DFT results

According to DFT (PBEsol), half-Heusler TiPdSn has a ν_H of 0.326, a longitudinal wave velocity of the polycrystalline aggregate of 5.091 km s⁻¹, a polycrystalline shear wave velocity of 2.589 km s⁻¹ and an elastic Debye temperature θ_D of 322.6 K. According to DFT (r2SCAN), InGaY2N4 [R3m] (+2.4% uniaxial strain along [11-20]) has a mean atomic volume of 16.0 Å3/atom. At the DFT (PBEsol) level, Sc3AlO6 [R-3] shows a mean atomic volume of 10.9 Å3/atom. According to PBEsol+DMFT, ZrCo₂P₂ [P3̄m1] has a largest paramagnetic-state d-shell local moment at long times of 0.142 μ_B, a highest instantaneous on-site magnetic moment of the d electrons of 1.384 μ_B and an effective mass enhancement of 1.230. According to MACE-MPA-0 (machine-learned potential), MgLuAlO₄ [Imma] has a ΔH_f of -3.20 eV per atom. According to DFT (PBEsol), TaV2N [C2/m] has a mean atomic volume of 12.1 Å3/atom. At the DFT (r2SCAN) level, ZrNi₂P₂ [I4/mmm] shows a c-axis resistivity–mean free path product of 16.12 10⁻¹⁶ Ω m². At the DFT (r2SCAN) level, BaSrCa₂Pt [P4/mmm] shows an electronic density of states near the Fermi level (within about 0.2 eV) of 0.693 states/eV per atom, a polarization-averaged intraband plasma energy of 2.618 eV, a ħω_p,ab of 2.707 eV, a ħω_p,c of 2.433 eV, a ⟨ρλ⟩ (orientational average) of 28.56 10⁻¹⁶ Ω m² and a basal-plane ρλ of 27.31 10⁻¹⁶ Ω m². According to DFT (r2SCAN), CsKIn₂Cl₆ [R3] (remark: doubtful: the cell and its end members may not have kept one structure) has an energy relative to the composition-weighted average of KInCl₃ and CsInCl₃ in their R3 forms of 5.609 meV atom⁻¹. At the vdW-DF-cx level, Mg3HgS4 [P-43m] (+1% biaxial strain in the (110) plane) shows a mean atomic volume of 24.1 Å3/atom. As measured, RuB2 (Pmmn) has a volume of 8.97 Å³/atom (diffraction). According to DFT (LDA), orthorhombic RuB₂ has a mean atomic volume of 8.8 Å3/atom. Experiment gives unstrained CdSe (P63mc) a volume of 28.05 Å³/atom (diffraction). According to PBE0, zinc-blende CdSe [F-43m] (+1.5% uniaxial strain along [110]) has a mean atomic volume of 29.0 Å3/atom. At the PET-MAD-S 1.6 (machine-learned potential) level, Rb₂NaInI₄ [P2/m] shows a mean atomic volume of 43.4 Å3/atom. At the DFT (PBEsol) level, Ti3Cu4Ge2 [P-62m] shows a minimum optical phonon frequency ω_min at the Γ point (imaginary modes negative) of 98.46 cm⁻¹. According to DFT (PBEsol), TaW₃CN₃ [P3m1] has an electronic density of states near the Fermi level (within about 0.2 eV) of 0.733 states/eV per atom, a G_VRH of 46.99 GPa, a Young's modulus (Voigt–Reuss–Hill average) of 133.6 GPa, an elastic stiffness c11 of 328.4 GPa, an elastic stiffness c12 of 205.0 GPa and an elastic stiffness c13 of 271.8 GPa. At the DFT (PBEsol) level, RaPbSO₆ [P312] (remark: without LO-TO splitting) shows a top zone-centre optical mode of 691 cm⁻¹. As measured, unstrained Au3Cu (Pm-3m) has a volume of 17.07 Å³/atom (diffraction). According to EAM (force field), L12 Au₃Cu (ε_biax = -1% in the (110) plane) has a mean atomic volume of 15.2 Å3/atom. At the hybrid DFT (HSE06) level, Y₂AlInO₆ [Cm] (ε_biax = -1% in the (100) plane) shows a computed band gap of 4.47 eV. At the MACE-MPA-0 (machine-learned potential) level, Lu₂PdAg [P4/mmm] ([110] axis strained uniaxially by +1.5%) shows a mean atomic volume of 21.7 Å3/atom. At the DFT (r2SCAN) level, MgLaZn [P6̄2m] shows a ΔH_f of -0.29 eV per atom. At the EAM (force field) level, ω-Fe [P6/mmm] (remark: without LO-TO splitting) shows a top zone-centre optical mode of 275 cm⁻¹. According to DFT (r2SCAN), TaAl [P4/nmm] has a ρ_calc of 10.03 g/cc, a mean nearest-neighbour distance of 2.781 Å, a cell length a of 3.447 Å, a lattice constant c of 5.794 Å and a mean bond length between the Ta site and its 14 nearest neighbours of 3.012 Å. At the optB88-vdW level, LaNiGa₃ [I4mm] shows an electronic density of states near the Fermi level (within about 0.2 eV) of 0.503 states/eV per atom. At the r²SCAN+rVV10 level, Sn₂TiTe₆ [C2/m] shows a mean atomic volume of 30.9 Å3/atom. According to r²SCAN+rVV10, TaRhCoCu [F4̄3m] has a ΔH_f of -0.21 eV per atom. At the SevenNet-l3i5 (machine-learned potential) level, LuLaO₂ [R3̄m] (remark: without LO-TO splitting) shows a top zone-centre optical mode of 498 cm⁻¹. According to hybrid DFT (HSE06), Ge (at 1 GPa) has a computed minimum direct energy gap of 0.914 eV. At the DFT (r2SCAN) level, ZrTi₂O [Imma] (remark: doubtful: the cells may differ in a second way, such as a distortion that only some of them made, so their differences needn't come from the stated change) shows a ρ_calc of 5.650 g/cc, a mean nearest-neighbour distance of 2.127 Å, a cell length a of 6.081 Å, a unit-cell parameter b of 8.134 Å, a lattice constant c of 4.823 Å and an average distance between Zr and its 2 nearest neighbours of 2.319 Å. At the DFT (PBEsol) level, Mo3In [P4/mmm] (remark: without LO-TO splitting) shows a top zone-centre optical mode of 269 cm⁻¹. At the DFT (LDA) level, Ga3Al3P5As [P3m1] shows a computed band gap of 1.16 eV. At the DFT (PBEsol) level, SnN₂ [Pa3̄] shows a minimum optical phonon frequency ω_min at the Γ point (imaginary modes negative) of 144.9 cm⁻¹, a lattice thermal conductivity at room temperature, averaged over x, y and z of 51.04 W m-1 K-1 and an average κ_L at room temperature (isotopically pure) of 57.96 W m-1 K-1. According to LAK, Si₂SeS₃ [C2] (remark: doubtful: it includes the strain energy of another functional's geometry) has an energy relative to the composition-weighted average of SiS₂ and SiSe₂ in their I4̄2d forms of 6.808 meV atom⁻¹.